How well do first-principles methods describe corundum-type Ti2O3 (R-3c)?

Volume
- calculated, CHGNet 0.3.0 (machine-learned potential): 10.56 Å³/atom
- calculated, HSE06 hybrid DFT: 10.31 Å³/atom
- calculated, DFT (PBEsol): 10.19 Å³/atom
- calculated, PET-MAD-S 1.6 (machine-learned potential): 10.32 Å³/atom
- calculated, DFT (PBE): 10.54 Å³/atom
- calculated, rVV10: 10.65 Å³/atom
- calculated, DFT-LDA: 9.907 Å³/atom
- calculated, PET-OMat-S (machine-learned potential): 10.59 Å³/atom
- calculated, r2SCANh: 10.4 Å³/atom
- calculated, r2SCAN+D3(BJ): 10.21 Å³/atom
- calculated, PBE0: 10.54 Å³/atom
- calculated, SevenNet-0 (machine-learned potential): 10.56 Å³/atom
- calculated, HSEsol: 10.22 Å³/atom
- calculated, r2SCAN meta-GGA: 10.31 Å³/atom
- lab: 10.53 Å³/atom (diffraction)

Lattice thermal conductivity at 300 K
- calculated, Boltzmann equation in the hybrid HSE06, by the Boltzmann equation in HSE06: 20.49 W/(m K)
- lab: 4.4 W/(m K) (thermal conductivity, corundum type, 298 K, lattice part)